Calculated properties

Within PET-OMat-S (machine-learned potential), TaVC2 (No. 187) (remark: without LO-TO splitting) is found to have a top zone-centre optical mode of 724 1/cm.

Within PET-OMat-S (machine-learned potential), a 2D sheet of HfTe2 (remark: without LO-TO splitting) is found to have a top zone-centre optical mode of 170 1/cm.

NaYAsBr (No. 123) was studied in optB88-vdW (remark: without LO-TO splitting), where its top zone-centre optical mode equals 194 1/cm.

Within PET-OMat-S (machine-learned potential), Hf2ZrCrC4 (No. 12) (remark: without LO-TO splitting) is found to have a top zone-centre optical mode of 694 1/cm.

Within PET-OMAD-S (machine-learned potential), BeCd3S3Se (No. 160) (remark: without LO-TO splitting) is found to have a top zone-centre optical mode of 596 1/cm.

NiAs-type TiAs was studied in PET-MAD-S 1.6 (machine-learned potential) (remark: without LO-TO splitting), where its top zone-centre optical mode equals 267 1/cm.

Within r²SCAN, Cs2FBr (No. 166) (remark: without LO-TO splitting) is found to have a top zone-centre optical mode of 152 1/cm.

zinc blende GaP (No. 216) was studied in PBE (remark: without LO-TO splitting), where its top zone-centre optical mode equals 345 1/cm. When it is measured, the highest zone-centre phonon is 365 cm⁻¹ (zincblende, quoted experimental phonon frequency).

Within MACE-MPA-0 (machine-learned potential), RhCoAl2 (No. 123) (+0.75% uniaxial strain parallel to [100]) (remark: without LO-TO splitting) is found to have a top zone-centre optical mode of 349 1/cm.

WMoSe4 (No. 187) was studied in rev-vdW-DF2 (remark: without LO-TO splitting), where its top zone-centre optical mode equals 343 1/cm.

PbTiO3 (R3m) was studied in PBE (remark: without LO-TO splitting), where its top zone-centre optical mode equals 568 1/cm. Experiment gives PbTiO3 (tetragonal, P4mm) a highest zone-centre phonon of 794 cm⁻¹ (single crystal, A1(LO3) mode, Raman).

Within PBE, PbHgSeTe (R3m) (remark: without LO-TO splitting) is found to have a top zone-centre optical mode of 136 1/cm.

Within PBE, HfSn3O8 (No. 3) (remark: without LO-TO splitting) is found to have a top zone-centre optical mode of 709 1/cm.

SnCd2Te3 (I4/mmm) was studied in PET-MAD-S 1.6 (machine-learned potential) (remark: without LO-TO splitting), where its top zone-centre optical mode equals 119 1/cm.

Within PBE, ZrPtSi (No. 62) (under +3.6% shear between [001] and [010]) (remark: without LO-TO splitting) is found to have a top zone-centre optical mode of 377 1/cm.

Within PET-MAD-S 1.6 (machine-learned potential), VW3CN3 (P3m1) (remark: without LO-TO splitting) is found to have a top zone-centre optical mode of 656 1/cm.

TlScZr2O6 (No. 38) was studied in MACE-MPA-0 (machine-learned potential) (remark: without LO-TO splitting), where its top zone-centre optical mode equals 767 1/cm.

Within r²SCAN, AlGaN2 (No. 123) (-0.5% uniaxial strain parallel to [110]) (remark: without LO-TO splitting) is found to have a top zone-centre optical mode of 672 1/cm.

CaZnO2 (I41/amd) was studied in PBEsol (remark: without LO-TO splitting), where its top zone-centre optical mode equals 512 1/cm.

Mg2SbBr (No. 160) was studied in SevenNet-0+D3(BJ) (machine-learned potential) (remark: doubtful: it relaxed to a cell whose proportions differ from the given one's by over 8%; without LO-TO splitting), where its top zone-centre optical mode equals 285 1/cm.

Within SevenNet-0 (machine-learned potential), NbMnCoAl (No. 216) (remark: without LO-TO splitting) is found to have a top zone-centre optical mode of 281 1/cm.

Within MACE-MPA-0 (machine-learned potential), TiAu2 (No. 139) ((001) biaxial strain, ε_∥ = +1.6%, ε_⊥ = 0) (remark: without LO-TO splitting) is found to have a top zone-centre optical mode of 192 1/cm.

Within PBE, In2GaAlS6 (No. 187) (remark: without LO-TO splitting) is found to have a top zone-centre optical mode of 418 1/cm.

Within PET-OMAD-S (machine-learned potential), ScAl3C3 (No. 194) (ε_biax = +0.75% in the (0001) plane) (remark: without LO-TO splitting) is found to have a top zone-centre optical mode of 779 1/cm.

Ga4P2AsSb (No. 160) was studied in GFN1-xTB (tight binding) (remark: without LO-TO splitting), where its top zone-centre optical mode equals 331 1/cm.

Sn4SSeTe2 (C2/m) was studied in SevenNet-0 (machine-learned potential) (remark: without LO-TO splitting), where its top zone-centre optical mode equals 144 1/cm.

Within MACE-MPA-0 (machine-learned potential), CuAu-type LiBi (+1.6% uniaxial strain parallel to [100]) (remark: without LO-TO splitting) is found to have a top zone-centre optical mode of 237 1/cm.

Within LDA, Ge3N4 (No. 220) (remark: without LO-TO splitting) is found to have a top zone-centre optical mode of 854 1/cm. As measured, Ge3N4 (Fd-3m) has a highest zone-centre phonon of 856 cm⁻¹ (powder, Raman spectroscopy).

Within PET-OMat-S (machine-learned potential), TiMoRe2 (No. 225) (ε_biax = -1% in the (110) plane) (remark: without LO-TO splitting) is found to have a top zone-centre optical mode of 287 1/cm.

Within PET-OMAD-S (machine-learned potential), Y2In3AlN6 (Cm) (remark: without LO-TO splitting) is found to have a top zone-centre optical mode of 635 1/cm.

Within PBEsol, CdHgS2 (No. 115) (+2% uniaxial strain parallel to [110]) (remark: without LO-TO splitting) is found to have a top zone-centre optical mode of 276 1/cm.

Hg2STe (No. 156) (at the lattice parameters of Cd2STe) was studied in LDA (remark: without LO-TO splitting), where its top zone-centre optical mode equals 254 1/cm.